DFT results

At the revPBE+D3 level, alpha-hexaboron monoxide shows an average volume per atom of 7.2 A^3/atom. Experiment gives it a volume of 7.37 Å³/atom (diffraction).

According to SCAN, La2MgTiO6 (space group P21/c) has a calculated direct gap E$_{g}$^dir of 3.72 eV.

According to PBEsol, rhombohedral B4C (space group R-3m) has a total (electronic + ionic) dielectric constant of 9.3. Measurements on it find a static permittivity of 10 (rhombohedral).

At the PBE0 level, BaLa$_{2}$In$_{2}$Se$_{7}$ (space group Pbam, no. 55) (on the r2SCAN+rVV10 structure) shows a calculated direct gap E$_{g}$^dir of 2.16 eV.

According to r2SCAN+D4, tetragonal Heusler Rh$_{2}$FeSn has a Rh spin moment of 0.43 μ_B and a Fe spin moment of 3.37 μ_B.

According to revPBE, chromium heminitride (space group P$\bar{3}$1m, no. 162) (remark: in its own antiferromagnetic order) has a magnetization M of 0.00 μ_B/atom.

According to r2SCAN+rVV10, corrected for spin-orbit coupling, lanthanum copper oxytelluride (space group P4/nmm, no. 129) has a formation energy from the elements of -2.10 eV/atom.

According to HSE06, Na$_{2}$ZnGe$_{2}$Se$_{6}$ (space group I4/mcm, no. 140) (on the r2SCAN+rVV10 structure) has a calculated direct gap E$_{g}$^dir of 2.38 eV.

At the PBE0 level, SmCrO3 (space group Pnma) shows a formation energy from the elements of -3.07 eV/atom.

At the r2SCAN0 level, L10 iron platinum shows a Fe spin moment of 3.59 μ_B and a Pt spin moment of 0.00 μ_B. In experiments on it, the ordered moment is 2.8 μB (for Fe, by neutron diffraction, on a bulk sample).

According to r2SCAN+rVV10, Mn$_{3}$Sn (space group P6$_{3}$/mmc, no. 194) has an energy required to separate the solid into free neutral atoms of 3.52 eV/atom.

At the LDA level, dodecacalcium hepta-aluminate (space group I$\bar{4}$, no. 82) shows a formation energy from the elements of -3.35 eV/atom. When Ca12Al14O33 (I-43d) is measured, the formation enthalpy is -19414 kJ/mol, or -3.4104 eV/atom (298 K).